Calculated properties

Crystal & Space group & System & Functional & Remark & Result & expt. \\
\hline
6H-cadmium diiodide & P-3m1 & nanosheet, 1L nanosheet & PBE+D3(BJ) & - & theoretical band gap 2.45 eV & CdI2 (P63mc): band gap = 3.2 eV (an indirect gap, at an unstated temperature, by optical absorption, on a single crystal) \\
As₆Ga₅In(10-10) slab & P31m & d_slab = 18.2 Å & DFT-PBEsol & - & surface energy 0.57 J/m2 & - \\
CdHgSe₂(11-20) slab & P3m1 & d_slab = 4.4 Å & PBE+D3(BJ) & - & theoretical band gap 1.73 eV & - \\
MoSi₄Ti & F222 & Nb dopant on a Mo site (Nb_Mo), 1-in-6 replacement & rev-vdW-DF2 & - & density of states within about 0.4 eV of the Fermi level 0.351 states/eV per atom & - \\
1T-VS2 & P-3m1 & sheet, 1 layer & PET-OMat-S (machine-learned potential) & doubtful: it includes the strain energy of another functional's geometry & energy of formation -0.87 eV/atom & - \\
stishovite (silicon(IV) oxide) & - & Ge dopant on a Si site (Ge_Si), 1-in-8 replacement & DFT-PBE & doubtful: it includes the strain energy of another functional's geometry & substitution energy 3.59 eV & - \\
face-centered cubic elemental ruthenium & - & neutral native Ru interstitial (Ruᵢ), 27-atom supercell, referenced to the pure elements & EAM (force field) & - & defect formation energy 4.29 eV & - \\
S₃SeW₂ & Pm & nanosheet, number of layers: 2 & r²SCAN+rVV10 & doubtful & electron affinity 3.91 eV & - \\
CuPt-ordered AsGa₂P & - & neutral P-on-As antisite (P_As), 28-atom supercell, referenced to the pure elements & WC & - & defect formation energy -0.18 eV & - \\
Ga₅InTe₆ & Cm & - & DFT (LDA) & doubtful: it includes the strain energy of another functional's geometry & energy of formation -0.29 eV/atom & - \\
Al₅AsSb₄(11-20) slab & R3m & d_slab = 8.6 Å & DFT-PBEsol & - & surface energy 0.61 J/m2 & - \\
Ge₂N₄Si(010) slab & P2₁/m & d_slab = 6.0 Å & WC & doubtful: it includes the strain energy of another functional's geometry & surface energy 2.26 J/m2 & - \\
ZrSnS4 & - & sheet & DFT (r2SCAN) & - & ionization energy 6.83 eV & - \\
hexagonal lanthanum sesquioxide(10-11) slab & - & d_slab = 8.9 Å & DFT-PBEsol & - & mean distance to the nearest neighbour 2.274 Å; distance between the film's outermost nuclei 7.841 Å; shortest distance between two atoms 2.167 Å & - \\
Al₂N₆Sc₃Y & C2 & - & DFT-PBE & - & lattice constant a 5.401 Å; lattice constant b 9.729 Å; lattice constant c 5.398 Å & - \\
rock-salt cadmium monoxide & - & neutral missing O atom (V_O), supercell of 32 atoms & DFT-PBE & - & mean outward shift of the defect site's first shell of neighbours -0.003 Å; largest shift of a host atom 0.020 Å & - \\
HfO₈Ti₂Zr & C222 & - & hybrid DFT (HSE06) & - & theoretical band gap 3.70 eV & - \\
MoNbS₄ & C2/m & nanosheet, 1L nanosheet & PBE+D3(BJ) & - & work function 5.98 eV & - \\
GaO₃Sc & C2/m & - & SevenNet-0 (machine-learned potential) & - & bulk modulus 138 GPa & - \\
LaMg₈Pr₃ & P-4m2 & - & PET-OMat-S (machine-learned potential) & - & volume 27.7 Å³/atom & - \\
beta-gallium monosulfide & - & - & PET-OMat-S+D3(BJ) (machine-learned potential) & - & energy of formation -0.72 eV/atom & formation enthalpy = -209.3 kJ/mol (298 K) \\
Al₄GaInN₆ & Cm & neutral native Ga interstitial (Gaᵢ), 24-atom supercell, referenced to the pure elements & DFT-PBEsol & - & defect formation energy 7.88 eV & - \\
In₃Te₄ & R-3m & P dopant on a Te site (P_Te) (3-fold site), 1-in-16 replacement & r²SCAN+D3(BJ) & doubtful: the average over energy may be far from the value at the Fermi level itself, and can even change the other way & density of states within about 0.4 eV of the Fermi level 0.207 states/eV per atom & - \\
CsMnP & P4/nmm & (100) surface, 7.6 Å film & DFT-PBEsol & - & surface energy 0.58 J/m2 & - \\
Sr2TiSnO6 & P4/mbm & (100) surface, 5.7 Å film & DFT (r2SCAN) & - & electron affinity 2.57 eV & - \\
GeO2 & - & (101) film, about 7 Å thick, with S for the outermost O & hybrid DFT (HSE06) & - & ionization energy 6.90 eV & - \\
C₃Ta₂Zr & P-3m1 & neutral Ta-on-Zr antisite (Ta_Zr), 24-atom supercell, referenced to the pure elements & PET-OMat-S (machine-learned potential) & - & defect formation energy 0.81 eV & - \\
orthorhombic nickel monogermanide(001) slab & Pnma & d_slab = 11.5 Å & DFT-PBEsol & - & work function 4.45 eV & - \\
MoO₆W & Pmc2₁ & nanosheet, 1L nanosheet & rev-vdW-DF2 & - & theoretical band gap 1.16 eV & - \\
S₃Sb₄Te₃ & Cm & nanosheet, number of layers: 2 & r²SCAN+D4 & doubtful & electron affinity 5.31 eV & - \\
Al₂Pd(311) slab & Fm-3m & d_slab = 7.1 Å & DFT-PBEsol & - & surface energy 1.71 J/m2 & - \\
Ge₂STe & Cm & Cl dopant on a S site (Cl_S), -2% biaxial strain in the (100) plane ({0001} of the parent hexagonal lattice), 1 in 9 substituted & DFT-PBEsol & - & theoretical gap between filled and empty levels 0.000 eV & - \\